DFT results

Measurements on CeAl2 (Fd-3m) find a formation enthalpy of -150 kJ/mol (give or take 0.021, at 300 K, by direct isoperibol calorimetry). r2SCAN0 predicts that cerium dialuminide (CeAl$_{2}$) in Fd$\bar{3}$m has a formation energy per atom of -0.67 eV atom⁻¹.